Computed values

## V2MoO8 (Pmmn)
HSE06 results
calculated VBM–CBM gap: 2.3 eV

## ZnS3 (No. 113)
r²SCAN results
calculated VBM–CBM gap: 1.9 eV

## TlTaS3 (Pnma)
HSE06 results
calculated VBM–CBM gap: 1.1 eV
experiment: band gap 0.78 eV (chain structure of edge-sharing double octahedra, powder, optical measurement)

## ordered Cs0.75Rb0.25H (No. 229)
DD-RSH-CAM with spin-orbit coupling results
calculated VBM–CBM gap: 4.3 eV